[DFT-LDA] Cs2NaVI6 (P-3m1): net magnetic moment μ = 0.2 μ_B/atom
[r2SCAN meta-GGA] FeNi2Co9N3 (#164): net magnetic moment μ = 1.3 μ_B/atom
[r2SCAN meta-GGA] RhCoRu2Ni2 (#8), pressure: 4 GPa: net magnetic moment μ = 0.8 μ_B/atom
[DFT-LDA] Fe2Pt3Pd7 (C2/m), +5.4% shear strain between [010] and [100]: net magnetic moment μ = 0.7 μ_B/atom
[HISS] ZrIrCo4 (#216), ε_[001] = +1%, uniaxial: net magnetic moment μ = 1.5 μ_B/atom
[SOGGA] Ir6CoNi (#12), magnetic ordering: 120° spiral: net magnetic moment μ = 0.0 μ_B/atom
[DFT (PBEsol)] MnAgCuAl (F-43m): net magnetic moment μ = 0.9 μ_B/atom
[DFT (PBEsol)] MnS (#186), constrained to the MgS lattice: net magnetic moment μ = 2.5 μ_B/atom
[DFT-LDA] Fe3Se4 (#176): net magnetic moment μ = 0.6 μ_B/atom; vs experimental value: Fe3Se4 (ordered NiAs type, C2/m): saturation moment per atom = 0.0986 μB
[DFT (PBEsol)] TiCo7 (Fm-3m), -2.25% biaxial strain in the (001) plane: net magnetic moment μ = 1.0 μ_B/atom
[r2SCAN+rVV10] MnSbS2Br (#12), biaxially strained by -3% in the (001) plane, cell otherwise fixed: net magnetic moment μ = 1.0 μ_B/atom
[DFT (PBEsol)] MnFe4Pd2Ni (#123), ε_[100] = +1.2%, uniaxial: net magnetic moment μ = 1.9 μ_B/atom
[DFT (PBEsol)] MnAl (Pm-3m), +1.6% biaxial strain in the (001) plane: net magnetic moment μ = 0.9 μ_B/atom
[r2SCAN meta-GGA] MnFeRhGe (#216), -2.4% isotropic strain within the (111) plane: net magnetic moment μ = 1.0 μ_B/atom
[mBEEF] Mn2HgC (#166): net magnetic moment μ = 1.4 μ_B/atom
[DFT-LDA] Nb2MoReTe8 (#156): net magnetic moment μ = 0.0 μ_B/atom
[r2SCAN meta-GGA] Mn5Co6Ge (#71), ε_[001] = +2%, uniaxial: net magnetic moment μ = 1.8 μ_B/atom
[r2SCAN meta-GGA] Ni3Co7 (#12), constrained to the Ni3Cu7 lattice: net magnetic moment μ = 1.5 μ_B/atom
[DFT (PBEsol)] Mn3Cu11 (C2/m): net magnetic moment μ = 0.8 μ_B/atom
[vdW-DF-C09] FeCoPtNi (#10), -1% isotropic strain within the (100) plane: net magnetic moment μ = 1.3 μ_B/atom; vs experimental value: unstrained Fe0.25Co0.25Ni0.25Pt0.25 (alloy, Fm-3m): saturation moment per atom = 1.464 μB (magnetization isotherm at 50 K)
[DFT (PBEsol)] CrNi2Al3 (P4/mmm), -2% biaxial strain in the (001) plane (remark: not the ground state): net magnetic moment μ = 0.0 μ_B/atom
[r2SCAN meta-GGA] HfFe5 (#216), biaxially strained by +2% in the (001) plane, cell otherwise fixed: net magnetic moment μ = 2.0 μ_B/atom
[TASK] Fe2AlB2 (#65), [100]–[001] shear strain: +5.4%: net magnetic moment μ = 0.6 μ_B/atom; vs experimental value: unstrained Fe2AlB2 (orthorhombic Fe2AlB2 type, Cmmm): saturation moment per atom = 0.5 μB (powder, SQUID magnetometry)
[rev-vdW-DF2] Mo2VSe2Te4 (#156): net magnetic moment μ = 0.1 μ_B/atom